Calculated properties

Compound  Symmetry  System  experimental value  Functional  Remark  Result
LiI  P6_3mc  -  LiI (Fm-3m): volume 27.00 Å³/atom (diffraction)  PET-OMAD-S (machine-learned potential)  -  volume 31.8 Å³ per atom
InGaN2  P-4m2  uniaxially strained by -2.4% along [001]  -  DFT-PBEsol  -  mean transverse strain 0.973 %
alpha-cristobalite SiO2  -  -  shear modulus 39.1 GPa (low cristobalite), Young's modulus 65 GPa (low cristobalite, 296 K), C11 59.4 GPa (Brillouin scattering), C12 3.8 GPa (Brillouin scattering), C13 -4.4 GPa (Brillouin scattering), C33 42.4 GPa (Brillouin scattering)  PET-OMAD-S (machine-learned potential)  -  shear modulus (Hill average) 37.88 GPa; Young's modulus (Hill average) 55.64 GPa; elastic constant C11 50.62 GPa; elastic constant C12 1.75 GPa; elastic constant C13 -8.36 GPa; elastic constant C33 40.25 GPa
V3Cr  Fm-3m  -  -  SCAN  -  density of states within about 0.4 eV of the Fermi level 1.256 states/eV per atom
AlBN2  P-4m2  -  -  PET-MAD-S 1.6+D3(BJ) (machine-learned potential)  -  volume 7.9 Å³ per atom
Heusler LiIrGa2  -  under an applied pressure of 12 GPa  -  DFT-PBEsol  without LO-TO splitting  top optical phonon 427 cm⁻¹
PbAs2O6  P-31m  -  -  DFT-PBEsol  without LO-TO splitting  top optical phonon 713 cm⁻¹
diamond-cubic Ge  Fd-3m  -  highest zone-centre phonon 300.7 cm⁻¹ (diamond, single crystal, 298 K, Raman scattering)  DFT-PBE  without LO-TO splitting  top optical phonon 275 cm⁻¹
rock-salt SrS  Fm-3m  +2.4% biaxial strain in the (001) plane  -  PW91  doubtful  mean electron mass 0.42 electron masses
MoTaW2  P4mm  -  -  DFT-PBEsol  -  volume 16.0 Å³ per atom
α-Ti  P6_3/mmc  ε_biax = +1.5% in the (0001) plane  unstrained Ti (P63/mmc): band gap 0 eV (a metal, no gap)  DFT (r2SCAN)  -  calculated band gap 0.00 eV
NbW3  Pm-3m  -  -  PET-MAD-S 1.6 (machine-learned potential)  -  volume 16.7 Å³ per atom
SrCd2Si2  I4/mmm  on the lattice of SrCd2Ge2  -  DFT (r2SCAN)  -  calculated band gap 0.00 eV
GaAlP2  P3m1  -  -  DFT-PBEsol  -  volume 20.3 Å³ per atom
IrAgCu2  P4/mmm  -  -  DFT-PBEsol  -  volume 13.3 Å³ per atom
MgNiP  F-43m  -  -  DFT-PBEsol  -  density of states within about 0.2 eV of the Fermi level 0.519 states/eV per atom; mean Fermi velocity 5.626 10⁵ m/s; shear modulus (Hill average) 40.78 GPa; Young's modulus (Hill average) 109.6 GPa; elastic constant C11 178.6 GPa; elastic constant C12 86.36 GPa